With HSE06@PBE, we obtain for SnGeSi₂O₈ (space group P1) (-1.5% biaxial strain parallel to (001)) a calculated smallest direct gap of 5.064 eV.
Calculations on BaSrTi₂O₆ (space group P4/mmm) (+2.4% biaxial strain parallel to (100)) with PBE0 yield a calculated smallest direct gap of 4.127 eV. Experimentally, BaSrTi2O6 (alloy, Pm-3m) has a smallest direct gap of 3.96 eV (film, optical transmittance).